Calculated properties

compound	symmetry	system	method	remark	result	expt.
pyrite-type SiP2	Pa-3	-	r²SCAN+D4	-	unit-cell edge length a 5.702 Å	a = 5.705 Å (pyrite)
BaHo2ZnO5	Pnma	-	r²SCAN+D3	-	formation energy from the elements -3.3 eV/atom	-
zinc-blende AlP	-	-	optB88-vdW	-	effective isotropic shear modulus μ 48.4 GPa; E_iso 122 GPa; orientation-averaged Poisson's ratio 0.257; elastic stiffness c11 127 GPa; elastic stiffness c12 61.7 GPa; elastic stiffness c13 61.7 GPa	-
sulvanite Cu₃NbSe₄	-	-	AM05	-	mean atomic volume 22 Å^3/atom	-
KCN	#59	-	SCAN	in the model cell's axes, which needn't be the real crystal's	elastic stiffness c11 28.3 GPa; elastic stiffness c12 3.4 GPa; elastic stiffness c13 20.9 GPa; elastic stiffness c33 42.9 GPa; elastic stiffness c44 3.5 GPa; elastic stiffness c66 4.6 GPa	-
potassium tantalum oxide KTaO₃	#221	-	vdW-DF-cx	without LO-TO splitting	highest optical phonon frequency at Γ 532 cm^-1	highest zone-centre phonon 543 cm⁻¹ (powder, 300 K, infrared reflectivity)
hexagonal LaBr₃	#176	-	r²SCAN+rVV10	-	computed minimum direct energy gap 3.61 eV	optical gap 5.4 eV (10 K, synchrotron luminescence excitation spectra)
huebnerite MnWO₄	-	-	revPBE, Reuss's bound, as under hydrostatic pressure	-	bulk modulus K 97 GPa	bulk modulus 131 GPa (single crystal, high-pressure single-crystal diffraction of Macavei and Schulz)
Sr₂CuO₂Br₂	#139	-	B3LYP	it relaxed far from the starting structure	unit-cell edge length a 4.010 Å; lattice constant c 24.663 Å	a = 3.991, c = 17.136 Å (diffraction)
orthorhombic BaZn₂As₂	-	-	HSEsol	-	computed minimum direct energy gap 0.68 eV	-
orthorhombic YFeO₃	-	-	vdW-DF3-opt2	-	mean atomic volume 11 Å^3/atom	volume 11.19 Å³/atom (diffraction)
Au-Ga compound AuGa₂	#225	-	r2SCAN	-	mean atomic volume 19 Å^3/atom	volume 18.57 Å³/atom (diffraction)
α-CoI2	P-3m1	-	HSE06+D3	D3 may have made this false	unit-cell edge length a 3.989 Å; lattice constant c 6.443 Å	a = 3.968, c = 6.663 Å (CdI2 type)
rhodium silicide RhSi	#14	-	rVV10	-	mean atomic volume 14 Å^3/atom	volume 13.04 Å³/atom (diffraction)
copper indium telluride CuInTe₂	#122	-	BLYP	-	unit-cell edge length a 6.444 Å; lattice constant c 12.945 Å	a = 6.179, c = 12.36 Å
copper hydride CuH	#186	-	HSEsol	-	elastic stiffness c33 169 GPa; elastic stiffness c44 42.0 GPa; elastic stiffness c66 38.3 GPa	-
Na3VB6O13	P212121	-	vdW-DF3-opt2	-	unit-cell edge length a 7.649 Å; length of lattice vector b 10.212 Å; lattice constant c 12.428 Å	a = 7.736, b = 10.188, c = 12.57 Å (273 K, diffraction, on the paper's own axes)
forsterite (Mg₂SiO₄)	-	-	r2SCAN	-	formation energy from the elements -3.1 eV/atom	formation enthalpy -2177 kJ/mol (forsterite, 298.15 K)
mullite-type BiMn₂O₅	-	-	PBE+D3, Reuss's bound, as under hydrostatic pressure	-	bulk modulus K 140 GPa	bulk modulus 138 GPa (synchrotron powder XRD in diamond anvil cell)
calomel (HgCl)	-	geometry: r2SCAN-rVV10	DD-r²SCANH with spin-orbit coupling	-	computed minimum direct energy gap 4.62 eV	-
barium titanium oxide BaTi₄O₉	#59	-	RPBE	-	computed minimum direct energy gap 2.99 eV	-
K₂B₄O₇	#2	-	HSE06+D3	-	computed minimum direct energy gap 6.80 eV	-
C15 LaAl₂	-	-	BEEF-vdW	-	formation energy from the elements -0.5 eV/atom	formation enthalpy -0.52 eV/atom (298 K)
thallium telluride Tl₂Te₃	#9	-	r²SCAN-L	-	formation energy from the elements -0.2 eV/atom	Tl2Te3 (C2/c): formation enthalpy -90.2 kJ/mol, or -0.187 eV per atom (at 298 K, by electromotive force measurements)